DFT-r2SCAN predicts that B33 ZrAl has a density of 4.998 g/cm³, a mean distance to the nearest neighbour of 2.762 Å, a lattice constant a of 3.374 Å, a lattice constant b of 10.90 Å, a lattice constant c of 4.271 Å and a mean distance from the Al site to its 9 nearest neighbours of 2.867 Å. When it is measured, the density is 5.022 g/cm³ (X-ray density) and a = 3.359, b = 10.887, c = 4.274 Å (polycrystal, X-ray powder films, on the paper's own axes).

DFT-r2SCAN predicts that orthorhombic RbH₂I (Pmmn, orthorhombic) has a density of 2.752 g/cm³, a mean distance to the nearest neighbour of 2.153 Å, a lattice constant a of 5.087 Å, a lattice constant b of 5.277 Å, a lattice constant c of 9.637 Å and a mean distance from the Rb site to its 14 nearest neighbours of 3.941 Å.

DFT-r2SCAN predicts that cubic ScPdCoIn (F4̄3m, cubic) has a density of 8.162 g/cm³, a mean distance to the nearest neighbour of 2.780 Å, a lattice constant a of 6.420 Å and a mean distance from the Pd site to its 8 nearest neighbours of 2.780 Å.

DFT-r2SCAN gives orthorhombic ordered Cs₀.₅Rb₀.₅Se (Pmc2₁, orthorhombic) a density of 4.283 g/cm³, a mean distance to the nearest neighbour of 2.970 Å, a lattice constant a of 4.631 Å, a lattice constant b of 5.872 Å, a lattice constant c of 10.73 Å and a mean distance from the Se site to its first shell of neighbours of 2.422 Å.

DFT-r2SCAN predicts that monoclinic Ti₄GaSn (C2/m, monoclinic) has a density of 6.114 g/cm³, a mean distance to the nearest neighbour of 2.794 Å, a lattice constant a of 9.831 Å, a lattice constant b of 3.122 Å, a lattice constant c of 7.226 Å and a β of the conventional cell of 111.5 °.

DFT-HSE06 predicts that rhombohedral Na₂HfWO₆ (R3̄, rhombohedral) has a density of 6.982 g/cm³, a mean distance to the nearest neighbour of 2.024 Å, a lattice constant a of 5.517 Å, a lattice constant c of 13.65 Å and a mean distance from the W site to its 6 nearest neighbours of 1.908 Å.

DFT-r2SCAN gives triclinic Cu₂Pb₃GeAs₆ (P1, triclinic) a density of 6.761 g/cm³, a mean distance to the nearest neighbour of 2.465 Å, a lattice constant a of 7.256 Å, a lattice constant b of 7.259 Å, a lattice constant c of 7.270 Å and a mean distance from Ge to its 4 nearest neighbours of 2.495 Å.

DFT-r2SCAN gives Sc3IrRuTl (I4/mmm) a density of 9.410 g/cm³, a mean distance to the nearest neighbour of 2.821 Å, a lattice constant a of 4.588 Å, a lattice constant c of 21.21 Å, a mean distance from Ru to its 8 nearest neighbours of 2.782 Å and a mean distance from Ir to its 8 nearest neighbours of 2.782 Å.